Simulation summary

Calculations on ZrSnS3Te (P3m1) (-1% biaxial strain in the (0001) plane) with PBE+D3(BJ) yield a strain normal to the (0001) plane of 0.750 %.
As measured, unstrained BaO3Ti (P4mm) has a band gap of 3.1 eV (single crystal). With DFT-PBEsol, we obtain for tetragonal BaO3Ti (uniaxially strained by -2% along [100]) a calculated band gap of 1.9 eV.
With SevenNet-l3i5 (machine-learned potential), we obtain for In4NSb3 (P-4m2) (remark: without LO-TO splitting) a top optical phonon of 313 cm⁻¹.
With PET-OMAD-S (machine-learned potential), we obtain for MgZnTe2 (P3m1) a volume of 31 Å³ per atom.
Calculations on BaCuO4Sn (I4mm) with MACE-MPA-0 (machine-learned potential) (remark: without LO-TO splitting) yield a top optical phonon of 565 cm⁻¹.
In the lab, GeMg2 (Fm-3m) shows a shear modulus of 46.9 GPa (single crystal, isotropic average of measured single-crystal elastic constants), a C11 of 117.9 GPa, a C12 of 23 GPa and a C44 of 46.5 GPa (sound velocities). Calculations on cubic GeMg2 with DFT (LDA) yield a shear modulus (Hill average) of 46.88 GPa, a Young's modulus (Hill average) of 110.1 GPa, an elastic constant C11 of 119.4 GPa, an elastic constant C12 of 24.74 GPa, an elastic constant C44 of 46.60 GPa and a Poisson's ratio (Hill average) of 0.174.
With DFT-PBE, we obtain for a nanosheet of Mo2Se3Te5V2 a density of states within about 0.2 eV of the Fermi level of 0.497 states/eV per atom.
With rVV10, we obtain for Ga2NP (P-3m1) a volume of 18 Å³ per atom.
With GFN1-xTB (tight binding), we obtain for ordered Ga0.6Al0.4P (R3m) a volume of 22 Å³ per atom.
With DFT-PBEsol, we obtain for CoNiRu2 (P3m1) (cell parameters taken from Ru2IrNi) a density of states within about 0.2 eV of the Fermi level of 1.294 states/eV per atom, a spin polarisation near the Fermi level of -26.07 % and a largest spin moment on one atom of 1.698 μB.
Calculations on a nanosheet of InS (uniaxial ΔL/L0 = +0.75% along the in-plane direction orthogonal to a shortest lattice vector) with DFT-PBEsol yield an electron affinity of 4.5 eV.
Calculations on rocksalt BrRb (Fm-3m) (uniaxially strained by -2% along [001]) with r2SCAN+D3(BJ) yield a mean electron mass of 0.38 electron masses.
Calculations on LuO7ScSi2 (C2) with DFT-r2SCAN yield a mean electron mass of 2.22 electron masses.
Calculations on a sheet of SnSTe (+0.5% biaxial strain in its plane) with DFT (LDA) (remark: doubtful) yield a work function of 6.0 eV.
With DFT-PBE, we obtain for ordered WSe0.25S1.75 (Cm) (biaxially strained by -3.6% in the (100) plane) a calculated band gap of 1.0 eV.
Calculations on AlBi2FeO6 (C2/m) (pressurized to 2 GPa) with DFT-PBEsol yield a volume of 11 Å³ per atom.
With PET-MAD-S 1.6 (machine-learned potential), we obtain for ordered Al0.25Ga0.75Bi (P-43m) a bulk modulus of 41 GPa.
Calculations on C2NbSi (P63mc) (pressurized to 12 GPa) with DFT-PBE yield a volume of 12 Å³ per atom.
Calculations on O6Pb2TiZr (P4/mmm) (pressurized to 5 GPa) with PBE0 yield a calculated band gap of 4.1 eV.
Calculations on SSe5Sn8Te2 (Pm) with rev-vdW-DF2 yield a volume of 28 Å³ per atom.
With DFT-PBE, we obtain for ordered Hg0.5Zn0.5S (P63mc) (uniaxially strained by +2.25% along [1-100]) a volume of 24 Å³ per atom.
With rev-vdW-DF2, we obtain for HgPbSb2Te5 (P3m1) a density of 7.444 g/cm³, a mean distance to the nearest neighbour of 3.089 Å, a lattice constant a of 4.414 Å, a lattice constant c of 17.04 Å and a mean distance from the Pb site to its 6 nearest neighbours of 3.225 Å.
With PBE+D3, we obtain for a nanosheet of P an electron affinity of 4.1 eV.
With AM05, we obtain for ordered W0.5Mo0.5N (P3m1) (biaxially strained by +0.75% in the (11-20) plane) a density of states within about 0.2 eV of the Fermi level of 0.648 states/eV per atom, an energy relative to the unstrained cell of 1.958 meV/atom and a mean in-plane stress, positive in tension of 3.540 GPa.